{"formula": "CS2", "sg": "P42/mnm", "case": "at 1.5 GPa", "xc": "DFT (LDA)", "remark": "without LO-TO splitting", "highest zone-center phonon frequency [cm-1]": 1524, "experimental value": "CS2 (Cmce) at ambient pressure: highest zone-centre phonon = 1530 cm⁻¹ (ATR infrared)"}
{"formula": "O2Si", "sg": "P4_2/mnm, no. 136", "case": "constrained to the GeO2 lattice", "xc": "DFT-PBEsol", "remark": "without LO-TO splitting", "highest zone-center phonon frequency [cm-1]": 732, "experimental value": "unstrained O2Si (P3221): highest zone-centre phonon = 1157 cm⁻¹ (1.5 K, infrared reflectivity fit)"}